Cu2CoO3 (Pmmn), (100) surface, 7.6 Å film by PBE (remark: not the ground state) -> total magnetic moment per atom 0.4 μ_B/atom
Mo2Fe (Fmmm), (001) surface, 12.9 Å film by EAM (force field) -> specific surface energy 2.4 J/m^2
In3Al2AsSb4 (Imm2) by PBEsol -> calculated band-gap energy 0.2 eV
ordered Mg₀.₅Zn₀.₅O(11-20) surface (#160), 6.5 Å film by HSE06@PBE -> calculated band-gap energy 3.8 eV; vs experiment: Mg0.5Zn0.5O (alloy, P63mc): band gap 4.5 eV (film)
NbSnS₂ (niobium tin sulfide) (#194), Ga dopant on a Sn site, 1 in 8 by PET-OMAD-S (machine-learned potential) -> substitution energy 0.3 eV
PtSeTe(11-20) surface (#156), 3.9 Å film by PBEsol (remark: doubtful: the gap is so narrow that the bands may be crossed or inverted) -> calculated lowest direct bandgap 0.666 eV
B1 scandium phosphide, neutral O interstitial, 32-atom cell, P-rich by PBEsol -> energy of formation -1.5 eV
Hf₂ZrS₃Se₃ (#8), sheet, 2 layers by PBE+D3(BJ) -> electron affinity (EA) 5.2 eV
Mg₂Cd₂HgTeSe₄ (#5) by r2SCAN -> calculated band-gap energy 1.4 eV
Cs₂Al₂As₂O₇ (#44) by LDA (remark: doubtful: it includes the strain energy of another functional's geometry) -> heat of formation -2.3 eV atom⁻¹
Li3Al2GaO6 (C2/m) by PBEsol -> V/N 8 Å^3/atom
PbSnO₂ (lead tin oxide) (#99), sheet, 2 layers by LDA -> cleavage energy 0.6 J/m^2